Computed values

[vdW-DF2] Hf2TiIrO8 (hafnium titanium iridium oxide) in C2/m, (001)-plane biaxial strain: -1.5%: net moment = 0.1 μB/atom
[PBEsol+DMFT] Pt-Ag-Ru compound Pt3AgRu4 in P2/m: largest lasting moment of a d shell in the paramagnet = 0.235 μB, largest instantaneous moment of a d shell = 1.617 μB, mass enhancement of the quasiparticles = 1.192
[r2SCAN+D3(BJ)] Mg2SiS4 in P-3m1, -1% uniaxial strain along [11-20]: hole mass (harmonic mean over directions) = 1.705 m_e
[HSE] epsilon-Ti2N, uniaxial strain ε = -1.5% along [001]: calculated band gap = 0.0 eV
[GGA-PBEsol] Y8Te3 in R-3m, at 2 GPa: volume = 29 Å³/atom
[LDA+U] MnSO4 in Cmcm, +1.5% shear strain between [010] and [100]: largest spin moment on one atom = 4.645 μB; vs measured: unstrained MnSO4 (Cmcm): ordered moment = 4.8 μB (for Mn, 4.2 K, neutron powder diffraction)
[DFT-LDA] Hf4Ru3Co in Pmmm: density of states within about 0.2 eV of the Fermi level = 0.579 states/eV per atom, largest spin moment on one atom = 0.000 μB
[revTPSS] ordered Cd0.2Hg0.8Se in I-4: volume = 30 Å³/atom
[GGA-PBEsol] Eu3SnZnTe5 (europium tin zinc telluride) in R3m, pressurized to 1 GPa: volume = 30 Å³/atom
[r²SCAN] PbTe (lead telluride) in P63/mmc, atoms initially in the NiAs-type arrangement: elastic constant C44 = 35.46 GPa, Poisson's ratio (Hill average) = 0.278, longitudinal speed of sound in a polycrystal = 2.990 km/s, transverse speed of sound in a polycrystal = 1.660 km/s, elastic Debye temperature = 167.5 K; vs measured: PbTe (Fm-3m): Debye temperature = 130 K (calorimetric); PbTe (NaCl type, Fm-3m): longitudinal speed of sound = 2900 m/s; PbTe (cubic, Fm-3m): Poisson's ratio = 0.27 (polycrystal, 293 K, isotropic average from single-crystal data); PbTe (rock-salt, Fm-3m): transverse speed of sound = 1610 m/s (ultrasonic)
[HSE] ZrGeO4 in P4/nbm, (001)-plane biaxial strain: +1%: strain normal to the (001) plane = -0.597 %
[r²SCAN] chalcostibite CuSbS2 in Pnma: volume = 21 Å³/atom; vs measured: volume = 20.69 Å³/atom (diffraction)